{"formula": "orthorhombic Si3GeSn2", "sg": "Imm2, orthorhombic", "case": "(001) in-plane biaxial strain of +1%", "xc": "DFT (LDA)", "remark": "doubtful", "mean density of states in a window of roughly ±0.2 eV centred on EF [states/eV per atom]": 0.044}
{"formula": "monoclinic YLuSi2O7", "sg": "C2/m, monoclinic", "case": "(100) in-plane biaxial strain of -0.5%", "xc": "DFT (r2SCAN)", "conduction-band effective mass [mₑ]": 0.51}
{"formula": "Ag3In3Au2", "sg": "Pmm2", "case": "at 4 GPa", "xc": "PET-OMat-S (machine-learned potential)", "mean atomic volume [Å³ per atom]": 19.1}
{"formula": "tetragonal CuIn2Bi2", "sg": "I4mm, tetragonal", "xc": "DFT-PBE", "calculated band gap [eV]": 0.00}
{"formula": "BiSbS3", "case": "2D form, in-plane εxx = εyy = +2.4%", "xc": "HSE06@PBE", "remark": "doubtful", "ionization energy [eV]": 6.49}
{"formula": "hexagonal Hf3Co3GeSi2", "sg": "P-62m, hexagonal", "xc": "SevenNet-0 (machine-learned potential)", "incompressibility [GPa]": 167}
{"formula": "monoclinic IrPtSi2", "sg": "P2_1/m, monoclinic", "case": "(010) in-plane biaxial strain of +2%", "xc": "MACE-MPA-0 (machine-learned potential)", "mean atomic volume [Å³ per atom]": 15.1}
{"formula": "tetragonal ordered In0.5Ga0.5S", "sg": "P4/mmm, tetragonal", "xc": "DFT-PBE", "remark": "doubtful", "⟨vF⟩ [10⁵ m/s]": 7.677}
{"formula": "rhombohedral ordered Ge0.4Si0.6", "sg": "R3m, rhombohedral", "case": "[11-20]–[0001] shear strain: +1.2%", "xc": "DFT-PBE", "mean NN distance [Å]": 2.400, "shortest Ge–neighbor distance in the first coordination shell [Å]": 2.411, "maximum first-shell Ge–neighbour separation r_max [Å]": 2.429}
{"formula": "ScGaAl2N4", "sg": "P3m1", "case": "P3m1 order with 40% unlike pairs", "xc": "DFT (LDA)", "remark": "doubtful: it includes the strain energy of another functional's geometry", "total energy with respect to the P3m1 configuration with 20% unlike-atom pairs [meV per atom]": 2.030}
{"formula": "SnSiO4", "sg": "P2", "xc": "HSE06@PBE", "calculated band gap [eV]": 4.26}
{"formula": "rhombohedral K2CaC2O6", "sg": "R-3m, rhombohedral", "case": "+1.5% uniaxial strain parallel to [1-100]", "expt.": "unstrained K2CaC2O6 (R-3m): highest zone-centre phonon = 1401 cm⁻¹ (Raman spectroscopy)", "xc": "DFT-PBEsol", "remark": "without LO-TO splitting", "highest optical phonon frequency at Γ [1/cm]": 1416}
{"formula": "rhombohedral Zn3Al2O6", "sg": "R3m, rhombohedral", "xc": "DFT-PBEsol", "E_f [eV per atom]": -2.17}
{"formula": "anduoite (ruthenium diarsenide)", "xc": "DFT (r2SCAN)", "remark": "without LO-TO splitting", "highest optical phonon frequency at Γ [1/cm]": 303}
{"formula": "rhombohedral Ti7CN6", "sg": "R-3m, rhombohedral", "case": "+2.4% uniaxial strain parallel to [0001]", "xc": "GFN1-xTB (tight binding)", "elastic strain energy [meV per atom]": 4.841, "tension-positive uniaxial stress [GPa]": 6.725}
{"formula": "orthorhombic Cu2ZnPbS4", "sg": "Pmn2_1, orthorhombic", "xc": "PET-OMAD-S (machine-learned potential)", "incompressibility [GPa]": 68}
{"formula": "orthorhombic Fe2RuPd", "sg": "Pmmm, orthorhombic", "case": "in the unit cell of Fe2CoPd", "xc": "DFT-PBEsol", "mean NN distance [Å]": 2.524, "average of the 12 shortest interatomic distances from the Ru site [Å]": 2.559}
{"formula": "tetragonal hafnium(IV) oxide", "sg": "P4_2/nmc, tetragonal", "expt.": "HfO2 (monoclinic, P21/c): smallest direct gap = 5.61 eV (powder, 300 K, diffuse reflectance)", "xc": "optB88-vdW", "calculated direct band gap [eV]": 4.823}
{"formula": "orthorhombic Hf3SnO8", "sg": "Pmm2, orthorhombic", "xc": "PBE0@PBE", "calculated direct band gap [eV]": 5.000}
{"formula": "Cs4NaLiSb2Cl12", "sg": "I4/mmm", "case": "-3% uniaxial strain along [001], other dimensions held", "xc": "DFT-PBEsol", "mean NN distance [Å]": 2.787, "shortest Cs–neighbor distance in the first coordination shell [Å]": 3.694, "maximum first-shell Cs–neighbour separation r_max [Å]": 3.763}
{"formula": "orthorhombic HfSn2GeO8", "sg": "Cmm2, orthorhombic", "case": "-1.5% uniaxial strain parallel to [100]", "xc": "DFT-PBEsol", "calculated direct band gap [eV]": 1.955}
{"formula": "tetragonal InLiO", "sg": "P4/mmm, tetragonal", "case": "(110) in-plane biaxial strain of -1.6%", "xc": "PET-MAD-S 1.6 (machine-learned potential)", "remark": "without LO-TO splitting", "highest optical phonon frequency at Γ [1/cm]": 365}
{"formula": "orthorhombic Zr2TiSiO8", "sg": "Cmmm, orthorhombic", "case": "-1% uniaxial strain parallel to [100]", "xc": "rigid-ion Morse (force field)", "elastic strain energy [meV per atom]": 1.061, "tension-positive uniaxial stress [GPa]": -3.113}
{"formula": "ZrO2", "sg": "Pca21", "expt.": "ZrO2 (monoclinic, P21/c): smallest direct gap = 5.3 eV (electron energy loss spectroscopy)", "xc": "LAK", "calculated direct band gap [eV]": 4.613}